Formula  Symmetry  Method  Average volume per atom [Å³/atom]  experimental value
Hf12Ti35Si  Amm2, no. 38  r²SCAN  18.4  -
Ti2TaC2Bi  P63/mmc, no. 194  r²SCAN  14.1  -
NiSnF8  C2/m, no. 12  r2SCAN+rVV10  11.8  -
CuAlTeS  Pmc21, no. 26  r²SCAN  22.4  -
Ba6Mg19In4  F-43m, no. 216  r²SCAN  29.6  -
Mg15Ti16RuO48  R3, no. 146  r²SCAN  10.2  -
KMg4As3  P4/mmm, no. 123  r²SCAN  25.5  -
Ba2CdAs2  Ibam, no. 72  r²SCAN  32.9  Ba2CdAs2 (Cmc21): volume = 32.18 Å³/atom (150 K, diffraction)